Ag2CdSiS4 (Pmn21): theory against experiment

Band gap. Calculations give 1.49 eV with MS-PBEl, 2.64 eV with DD-r2SCANH with spin-orbit coupling, 2.38 eV with GW (G₀W₀@r2SCAN), 2.93 eV with PBE0, 5.08 eV with CAM-B3LYP, 2.40 eV with G₀W₀@r2SCAN, by G0W0, as the ionisation rates use it, 1.04 eV with PBEsol, 2.20 eV with HSE06 with spin-orbit coupling, 1.52 eV with r²SCAN, 0.88 eV with LDA, 1.00 eV with AM05, 2.56 eV with evGW0, 1.28 eV with v2-sregTM and 2.21 eV with HSE06. Experiment gives 2.56 eV (powder, diffuse reflectance).